Simulation summary

crystal & symmetry & case & functional & volume [Å³/atom] & observed \\
\hline
Sn$_2$SiGeO$_8$ & No. 47 & -0.5% axial strain in the [100] direction & rigid-ion Morse (force field) & 10.4 & - \\
ordered MoSe$_{1.5}$Te$_{0.5}$ & No. 156 & biaxial ε$_∥$ = +1.6%, (0001) plane & PBE+D3(BJ) & 21.3 & - \\
LiTi3S6 & P-3m1 & - & PBE+D3(BJ) & 16.8 & - \\
W3Mo & R-3m & +2% biaxial strain in the (0001) plane & MACE-MPA-0 (machine-learned potential) & 16.3 & - \\
WTiSi$_2$ & No. 26 & +1.5% axial strain in the [010] direction & GGA-PBEsol & 14.2 & - \\
YInN$_2$ & No. 166 & - & GGA-PBEsol & 13.6 & - \\
beta-PbF$_2$ & - & - & PET-OMAD-S (machine-learned potential) & 17.1 & volume = 18.02 Å³/atom (diffraction) \\
ZrSi2N4 & Cc & - & GFN1-xTB (tight binding) & 11.7 & - \\
ZrGeSb & No. 129 & - & GGA-PBE & 21.8 & - \\
Ga2PAs & Cm & +1.2% biaxial strain in the (010) plane & MACE-MPA-0 (machine-learned potential) & 22.6 & - \\
InGaSSe & No. 187 & - & PBE+D3(BJ) & 25.3 & - \\
Sc4AlInN6 & Pm & - & MACE-MPA-0 (machine-learned potential) & 11.2 & - \\